Formula	Space group	System	Method	Remark	Result	observed
AlGa$_{2}$P$_{2}$As	P3m1	Te substitutional on As, 1 of 4 replaced	PBEsol	-	unit-cell parameter a 3.942 Å; lattice constant c 9.638 Å; average of the 4 shortest interatomic distances from the doping site 2.656 Å; ΔV$_{atom}$/V$_{atom}$ 2.852 %	-
BaSrRu2O6	Amm2	Cl substituting for O (site 2 of 4), 1 in 18	PBE	-	unit-cell parameter a 7.777 Å; cell parameter along the b axis 3.273 Å; lattice constant c 10.60 Å; average of the 2 shortest interatomic distances from the doping site 2.275 Å; ΔV$_{atom}$/V$_{atom}$ 4.338 %	-
V2Mn	P-3m1	Ti substituting for Mn, 1 in 9	PBE	-	unit-cell parameter a 4.078 Å; lattice constant c 2.614 Å; average of the 14 shortest interatomic distances from the doping site 2.744 Å; ΔV$_{atom}$/V$_{atom}$ 1.884 %	-
RbSn2P3O12	R-3	-	PBEsol	-	unit-cell parameter a 8.359 Å; lattice constant c 24.12 Å	a = 8.34, c = 24.007 Å (293 K, diffraction)
TaPO$_{5}$	C2/c	Sn substitutional on P, 1 of 4 replaced	r2SCAN	-	unit-cell parameter a 7.689 Å; cell parameter along the b axis 7.358 Å; lattice constant c 7.588 Å; average of the 4 shortest interatomic distances from the doping site 1.922 Å; ΔV$_{atom}$/V$_{atom}$ 4.103 %	-
ordered Sn$_{0.125}$Si$_{0.375}$Ge$_{0.5}$	Cm	B substitutional on Si (site 2 of 3), x_B = 8.33%	r2SCAN	-	unit-cell parameter a 13.27 Å; cell parameter along the b axis 3.952 Å; lattice constant c 6.922 Å; average of the 4 shortest interatomic distances from the doping site 2.158 Å; ΔV$_{atom}$/V$_{atom}$ -2.621 %	-
Ni$_{4}$Pt$_{3}$Ge$_{3}$Si	P3m1	Sb substitutional on Ge (next to 3 Ni and 3 Pt), x_Sb = 11.1%	r2SCAN	-	unit-cell parameter a 3.905 Å; lattice constant c 12.08 Å; average of the 6 shortest interatomic distances from the doping site 2.644 Å; ΔV$_{atom}$/V$_{atom}$ 1.960 %	-
Mo$_{2}$W$_{2}$S$_{5}$Se$_{3}$	Cm	Cr substitutional on Mo (next to 5 S and 1 Se), 1 of 4 replaced	PBE+D3(BJ)	doubtful	unit-cell parameter a 25.34 Å; cell parameter along the b axis 3.190 Å; lattice constant c 5.513 Å; average of the 6 shortest interatomic distances from the doping site 2.353 Å; ΔV$_{atom}$/V$_{atom}$ -1.000 %	-
SiSSe	-	Bi substitutional on Se in a sheet, 1 of 12 replaced	LDA	-	unit-cell parameter a 3.336 Å; thickness d from the bottommost to the topmost atom 3.285 Å; average of the 3 shortest interatomic distances from the doping site 2.846 Å; areal strain based on area per atom -0.616 %	-
cubic perovskite ZnCsF$_{3}$	-	-	PBEsol	-	unit-cell parameter a 4.197 Å; mass density 5.732 g cm⁻³; mean nearest-neighbor separation 2.273 Å; mean bond length at the Zn site for 6-fold coordination 2.099 Å	-
BaMg2Tl	Fm-3m	Zn substituting for Tl, 1 in 8	r2SCAN	-	unit-cell parameter a 7.687 Å; average of the 8 shortest interatomic distances from the doping site 3.207 Å; ΔV$_{atom}$/V$_{atom}$ -1.032 %	-
ordered InP$_{0.25}$Sb$_{0.75}$	P$\bar{4}$m2	-	PBEsol	-	unit-cell parameter a 4.503 Å; lattice constant c 12.70 Å	-
PdTiSi$_{2}$	P2$_{1}$/m	Sn substitutional on Si (9-fold site), x_Sn = 12.5%	PBE	-	unit-cell parameter a 4.896 Å; cell parameter along the b axis 3.705 Å; lattice constant c 6.980 Å; average of the 9 shortest interatomic distances from the doping site 2.796 Å; ΔV$_{atom}$/V$_{atom}$ 4.297 %	-
In2Ga3AsN4	P1	Be substituting for Ga (site 1 of 3), 1 in 9	PBEsol	-	unit-cell parameter a 4.937 Å; cell parameter along the b axis 5.886 Å; lattice constant c 5.933 Å; average of the 3 shortest interatomic distances from the doping site 1.774 Å; ΔV$_{atom}$/V$_{atom}$ -2.176 %	-
Ga$_{3}$K$_{2}$	I4/mmm	-	LDA	-	unit-cell parameter a 5.972 Å; lattice constant c 14.19 Å; mass density 3.772 g cm⁻³; mean nearest-neighbor separation 2.804 Å; mean K NN distance 3.231 Å	a = 6.138, c = 14.815 Å (X-ray diffraction)
TaMo2ReS8	Pmm2	-	r²SCAN+D3(BJ)	-	unit-cell parameter a 3.182 Å; cell parameter along the b axis 12.36 Å; lattice constant c 5.512 Å	-
WNbS$_{2}$Se$_{2}$	P$\bar{6}$m2	-	PBE+D3(BJ)	-	unit-cell parameter a 3.274 Å; lattice constant c 12.41 Å	-
rutile SnO2	P42/mnm	-	PBEsol	-	unit-cell parameter a 4.771 Å; lattice constant c 3.213 Å; mass density 6.844 g cm⁻³; mean nearest-neighbor separation 2.066 Å; minimum distance between any two atoms 2.066 Å	a = 4.72, c = 3.18 Å (powder, room-temperature XRD), density 7 g/cm³ (cassiterite, synthetic)
NbSiC$_{2}$	P6$_{3}$mc	-	r2SCAN	-	unit-cell parameter a 3.200 Å; lattice constant c 11.09 Å	-
MnCoSi	Pnma	-	PBEsol	-	unit-cell parameter a 5.611 Å; cell parameter along the b axis 3.603 Å; lattice constant c 6.783 Å; mass density 6.876 g cm⁻³; mean nearest-neighbor separation 2.310 Å; minimum distance between any two atoms 2.231 Å	a = 5.869, b = 3.687, c = 6.854 Å (orthorhombic Pnma, 300 K, neutron powder diffraction, on the paper's own axes)
alpha-Si$_{3}$N$_{4}$	-	-	PBEsol	-	unit-cell parameter a 7.771 Å; lattice constant c 5.633 Å	a = 7.76, c = 5.64 Å (α, powder, X-ray and electron diffraction)
FeLiP	P4/nmm	Sb substitutional on P, x_Sb = 12.5%	PBEsol	-	unit-cell parameter a 3.694 Å; lattice constant c 5.962 Å; average of the 4 shortest interatomic distances from the doping site 2.469 Å; ΔV$_{atom}$/V$_{atom}$ 3.503 %	-
ordered Ge$_{0.75}$Si$_{0.25}$	P3m1	In substitutional on Ge (site 5 of 6), 1 of 24 replaced	PBEsol	-	unit-cell parameter a 3.975 Å; lattice constant c 13.11 Å; average of the 4 shortest interatomic distances from the doping site 2.543 Å; ΔV$_{atom}$/V$_{atom}$ 1.278 %	-
TiNF	I4$_{1}$md	-	PBEsol	-	unit-cell parameter a 3.858 Å; lattice constant c 9.884 Å	-